Computed values

Experiment gives AlAs (F-43m) a volume of 22.67 Å³/atom (diffraction). When NiAs-type AlAs (P63/mmc) is calculated with DFT-PBE, the volume is 19 Å³ per atom.